1. C6HF5O (Cc), -3% uniaxial strain along [100], other dimensions held: BEEF-vdW calculated minimum direct band gap 3.015 eV
2. SrIn₆Zn₄ (P6̄m2, #187): MACE-MPA-0 (machine-learned potential) bulk modulus B 38 GPa
3. CaBi₂O₆ (P3̄1m, #162): TM mh* (harmonic average over directions) 3.712 m₀
4. magnesium silicide (Mg₂Si) (Pnma, #62), pressurized to 12 GPa: SOGGA volume per atom 17 A^3/atom; vs experimental value: Mg2Si (Fm-3m) at ambient pressure: volume 21.22 Å³/atom (diffraction)
5. Cu3BiO6 (Cmmm): r2SCAN a-axis lattice constant 6.753 Å, lattice constant b 9.810 Å, c-axis lattice parameter 3.367 Å, calculated density 7.380 g/cm³, average nearest-neighbor distance 1.913 Å
6. BSe (R-3m), at 2 GPa: r2SCAN+D3(BJ) mh* (harmonic average over directions) 0.474 m₀
7. Cd₄Mg₃S₂Se₅ (R3m, #160), (112̄0) in-plane biaxial strain of -1.2%: r2SCAN strain energy 2.950 meV atom⁻¹, average in-plane stress (tensile positive) -1.784 GPa
8. C₈H₁₀N₂O₆ (P1, #1), +2.4% [100] uniaxial strain, lateral dimensions fixed: HSE06+D3(BJ) calculated E_gap 4.4 eV
9. Si5C2Ge3 (R3m), +2.25% shear strain between [11-20] and [1-100]: GFN1-xTB (tight binding) calculated E_gap 0.0 eV
10. AgSbAs (P2₁3, #198), pressurized to 1 GPa: HSE06 density of states N(E) averaged over approximately EF ± 0.4 eV 0.390 states/eV per atom
11. MgCdHg₂Se₄ (R3m, #160): HSE06 calculated E_gap 0.7 eV
12. GdMgAsO (P4/nmm, #129): HSE06 total magnetic moment per atom 1.8 μ_B/atom
13. SrZnIn₃ (I4mm, #107): r2SCAN calculated density 6.375 g/cm³, average nearest-neighbor distance 2.868 Å, a-axis lattice constant 4.629 Å, c-axis lattice parameter 12.10 Å, average of the 5 shortest interatomic distances from the Zn site 2.752 Å
14. CaMgC₂N₄ (R3̄m, #166): PET-OMat-S (machine-learned potential) lowest q = 0 optical phonon frequency ν_opt (minus sign if imaginary) 38.95 1/cm
15. Mn₄Co₈Sn₃Si (R3̄m, #166): PET-OMat-S (machine-learned potential) second-order elastic constant C44 77.63 GPa, ν (Hill average) 0.296, longitudinal sound speed in the polycrystalline material 5.848 km s⁻¹, shear sound speed (polycrystalline) 3.146 km s⁻¹, elastic-constant Debye temperature TD 446.3 K
16. C6H8P2O4S (P21/m): r2SCAN+D4 (remark: doubtful) electron band mass 3.20 m₀
17. MgIn₇La₄Pt₂Li₂ (P1, #1), (001) in-plane biaxial strain of -1.5%: r2SCAN volume per atom 24 A^3/atom
18. Mg₂Cd₃InCu₂ (C222, #21): MS-B86bl density of states N(E) averaged over approximately EF ± 0.2 eV 0.303 states/eV per atom
19. BaBi2S4 (Cmcm), on the lattice of SrBi2S4: r2SCAN median ħω of optical transitions 3.864 eV
20. Mn₄Co₃Pt (P4/mmm, #123): PBEsol (remark: doubtful) magnetocrystalline anisotropy energy (positive for an easy axis) 0.213 meV atom⁻¹, magnetocrystalline anisotropy energy per unit volume (positive values favor an easy axis) 2.851 MJ/m³
21. Sr₄Ti₄O₁₁ (Amm2, #38): LDA calculated E_gap 0.0 eV
22. Ti₄Ag₃Au₅ (Imm2, #44): PBEsol density of states N(E) averaged over approximately EF ± 0.4 eV 0.435 states/eV per atom
23. Y2RePt3Si4 (P-4m2), +4.5% biaxial strain in the (001) plane, other dimensions held: PET-MAD-S 1.6 (machine-learned potential) strain energy 62.49 meV atom⁻¹, average in-plane stress (tensile positive) 12.18 GPa
24. RhPtAgAl (F4̄3m, #216), pressurized to 10 GPa: PBEsol+DMFT largest paramagnetic-state d-shell local moment at long times 0.097 Bohr magnetons, largest equal-time local magnetic moment of any d shell 1.161 Bohr magnetons, quasi-particle mass in units of the bare band mass 1.101
25. Rb2PdH6 (Fm-3m): SOGGA ν (Hill average) 0.292, longitudinal sound speed in the polycrystalline material 2.820 km s⁻¹, shear sound speed (polycrystalline) 1.528 km s⁻¹, elastic-constant Debye temperature TD 199.0 K
26. B2 CoGa (Pm3̄m, #221): HSE06 volume per atom 11 A^3/atom; vs experimental value: volume 11.98 Å³/atom (diffraction)
27. Al4Ni3Ag (P-4m2), +1.6% uniaxial strain along [001]: HSE06 density of states N(E) averaged over approximately EF ± 0.2 eV 0.223 states/eV per atom
28. C₁₀H₆Cl₂N₂S₂ (P1̄, #2), pressurized to 2 GPa: r2SCAN+rVV10 electron band mass 0.79 m₀
29. MgHf4N5 (I4/m), -0.75% uniaxial strain along [001]: MS0 density of states N(E) averaged over approximately EF ± 0.2 eV 0.197 states/eV per atom
30. Fe₆CoNi₅ (P2/m, #10): PET-OMat-S (machine-learned potential) formation enthalpy 0.0 eV/atom
31. TaNb₂Cu₂Al₇ (Cm, #8): SevenNet-0 (machine-learned potential) (remark: without LO-TO splitting) top zone-centre optical mode 373 1/cm
32. NbMoSe4 (Pmmn): r2SCAN+D3(BJ) density of states N(E) averaged over approximately EF ± 0.4 eV 0.511 states/eV per atom